Calculated properties

[DFT-PBEsol] MgGeZn2O4 [Cm]: hole mass (harmonic mean over directions) = 1.013 m_e
[Stillinger-Weber (force field)] Hg5S3SeTe [Imm2]: lowest optical phonon at the zone centre (negative if imaginary) = 35.92 cm⁻¹
[PBE+D3(BJ)] NbW3Se8 [#44], 4 GPa (remark: doubtful): density of states within about 0.4 eV of the Fermi level = 0.261 states/eV per atom
[PBE+D3(BJ)] TiSnS4 [P3m1], -2% biaxial strain in the (0001) plane: lattice constant a = 3.459 Å, lattice constant c = 11.61 Å, density = 4.071 g/cm³, mean distance to the nearest neighbour = 2.479 Å, shortest distance from Sn to its first shell of neighbours = 2.527 Å, longest distance from Sn to its first shell of neighbours = 2.529 Å
[PET-OMat-S (machine-learned potential)] SrCoTeO2 [#123]: highest zone-centre vibration of the computed cell = 263.2 cm⁻¹
[hybrid DFT (HSE06)] WMoSe4, sheet, -1% biaxial strain in its plane: computed smallest direct gap = 2.048 eV
[PW91] FeO [#225], biaxially strained by +1% in the (001) plane, cell otherwise fixed: density of states within about 0.2 eV of the Fermi level = 0.640 states/eV per atom, mean Fermi velocity = 3.158 10⁵ m/s, spin polarisation near the Fermi level = -99.87 %, largest spin moment on one atom = 3.646 μB [measured: FeO (Fm-3m): ordered moment = 4.03 μB (for Fe, for the composition Fe₀.₉₉O, at 8 K, by neutron diffraction, on a powder)]
[DFT (LDA)] SiGe [#156]: shear modulus (Hill average) = 53.19 GPa, Young's modulus (Hill average) = 132.2 GPa, elastic constant C11 = 163.5 GPa, elastic constant C12 = 57.01 GPa, elastic constant C13 = 33.83 GPa